vdW-DF-cx run on CaAuMnSi2 (I-4m2, #119) finished: volume = 18 Å³ per atom
MACE-MPA-0 (machine-learned potential) run on Li2Mg2InGaO6 (C2) finished: volume = 10 Å³ per atom
r2SCAN+D3(BJ)+SOC run on ZrSc5Ru2Pt4 (I4/mmm, #139) finished: volume = 17 Å³ per atom
HSEsol run on Sc3RuAg2 (P4/mmm, #123), uniaxial strain ε = +2% along [001] finished: volume = 18 Å³ per atom
DFT (LDA) run on RbAuS (P-6m2) finished: volume = 25 Å³ per atom [experiment: RbAuS (Cmcm): volume 29.63 Å³/atom (diffraction)]
DFT-r2SCAN run on NaCl-type CaSe finished: volume = 26 Å³ per atom
optB88-vdW run on Ba2SH2 (I4/mmm) finished: volume = 23 Å³ per atom
MACE-MPA-0 (machine-learned potential) run on Heusler NbCo2Al (Fm-3m, #225) finished: volume = 13 Å³ per atom